Calculated properties

tetragonal RhHf5Sb2 (I4/mcm) | DFT (LDA) | volumetric mass density 13.05 g/cc | decomposition energy (negative if stable) 45 meV/atom | density of states at the Fermi level 1.09 per eV per atom
CaLa4Si3O13 (P63) | DFT-r2SCAN | K0 122 GPa
ε-SnAg3 (Pmmn) | DFT-PBEsol | shear modulus 30 GPa | elastic modulus (E) 82 GPa [measured: Young's modulus = 78.9 GPa (nanoindentation)]
triclinic V4SrO10 (P-1) | r2SCAN+U | calculated direct band gap 1.24 eV
tetragonal ZnMgK2F6 (P4/mmm) | r2SCAN+rVV10 | cell volume per atom 13 A^3/atom
tetragonal Cd2SbBr (I-42d), (101) slab | r2SCAN+rVV10 (remark: from the mean of two faces 0.3 eV apart) | electron affinity at the semilocal level 4.49 eV | depth of the valence band maximum below the vacuum level in semilocal DFT 5.40 eV
triclinic Fe8VO32P7 (P1) | r2SCAN+U | cell volume per atom 16 A^3/atom
tetragonal NbTaLa2O8 (I-4m2), no spin | DFT-HSE06 | ΔHf -3.3 eV atom⁻¹
monoclinic MnZnSi2O6 (C2/c), (010) slab | DFT-r2SCAN | surface energy 0.8 J/m2
Cu8Ga7SbO16 (C2/m) | DFT-r2SCAN | r2SCAN-calculated ε_inf 5.98
orthorhombic PbGaO4B (Pnma) | HSE06 with spin-orbit coupling where it matters, at 300 K | n-type DOS effective mass md* at the HSE06 level 3.00 m0
rhombohedral YGd3O6 (R-3) | DFT-HSE06 | calculated direct band gap 5.52 eV | volumetric mass density 7.01 g/cc | decomposition energy (negative if stable) 13 meV/atom